Computed values

Crystal  Symmetry  Case  Method  Remark  Result  lab value
malayaite (CaSnSiO<sub>5</sub>)  -  -  vdW-DF2  -  volume 13.1 Å³/atom  volume = 12.13 Å³/atom (300 K, diffraction)
orthorhombic potassium trihydrogen selenite  Pbcn  -  SCAN  -  lattice constant a 16.023 Å; lattice constant b 6.171 Å; lattice constant c 6.312 Å  -
xenotime YPO4  I41/amd  on the r2SCAN structure  DD-RSH-CAM with spin-orbit coupling  -  calculated least direct gap 10.07 eV  optical gap = 8.55 eV (powder, 7 K, exciton peak in VUV luminescence excitation spectrum)
Sm2O3  C2/m  -  HSE  -  volume 14.9 Å³/atom  volume = 14.97 Å³/atom (diffraction)
tetragonal LaNiO<sub>2</sub>  P4/mmm  -  MS2  -  volume 12.9 Å³/atom  -
CdCl2-type NiI2  R-3m  -  r2SCANh  -  energy of formation -0.54 eV/atom  formation enthalpy = -90 kJ/mol (trigonal, 298 K)
orthorhombic indium(I) iodide  Cmcm  -  r2SCAN+D3  -  volume 36.4 Å³/atom  volume = 37.35 Å³/atom (diffraction)
thenardite-type cadmium orthosilicate  -  -  r2SCAN+D4  -  calculated least direct gap 2.33 eV  -
FeI2  P-3m1  -  r2SCAN+D4  -  energy of formation -0.33 eV/atom  formation enthalpy = -113 kJ/mol (298 K)
rock salt potassium bromide  -  -  MS2  -  bulk modulus 16 GPa  bulk modulus = 15 GPa (adiabatic)
LiFePO4  Pnma  -  HSEsol  -  energy of formation -2.32 eV/atom  formation enthalpy = -1616 kJ/mol (high-temperature drop calorimetry)
sodium chloride  -  -  vdW-DF-cx  -  bulk modulus 24 GPa  bulk modulus = 25 GPa (rocksalt, adiabatic)
monoclinic GdCd<sub>4</sub>O(BO<sub>3</sub>)<sub>3</sub>  Cm  -  rVV10  -  lattice constant a 8.024 Å; lattice constant b 15.916 Å; lattice constant c 3.561 Å; cell angle β 100.05 degrees  -
columbite nickel niobate  -  -  rVV10  in its own antiferromagnetic order  net moment 0.00 μB/atom  -
C15 CaAl2  Fd-3m  -  RPBE  -  isotropic shear modulus 38.3 GPa; isotropic Young's modulus 92.5 GPa; isotropic Poisson's ratio 0.208; elastic constant C11 105 GPa; elastic constant C12 26.8 GPa; elastic constant C13 26.8 GPa  Young's modulus = 85.5 GPa (nanoindentation), C11 = 97 GPa
L21 Pd<sub>2</sub>ZrAl  -  -  PBE+D3  -  volume 16.3 Å³/atom  -
demicheleite-(Br) (bismuth sulfobromide)  -  -  optB88-vdW  -  lattice constant a 8.286 Å; lattice constant b 4.092 Å; lattice constant c 9.905 Å  a = 8.155, b = 4.064, c = 9.86 Å (powder X-ray diffraction, on the paper's own axes)
inverse spinel copper ferrite  Imma  -  revPBE  -  spin moment of Cu 0.49 μB; spin moment of Fe 3.55 μB  -
tetragonal Nb<sub>5</sub>Ge<sub>3</sub>  I4/mcm  -  r²SCAN  -  volume 16.7 Å³/atom  -
cubic CeSn<sub>3</sub>  Pm-3m  -  BLYP  -  bulk modulus 45 GPa  bulk modulus = 54 GPa
chalcopyrite CuGaS2  I-42d  -  GGA-PBEsol  the highest polar mode's  TO phonon at Γ 356 cm⁻¹  -
BaNiF4  Cmc21  -  PBE0  in its own antiferromagnetic order  net moment 0.00 μB/atom  -
trigonal CaMg<sub>2</sub>Bi<sub>2</sub>  P-3m1  -  r2SCAN0  -  energy of formation -0.80 eV/atom  -
D022 titanium trialuminide  -  -  B3LYP  -  volume 16.0 Å³/atom  -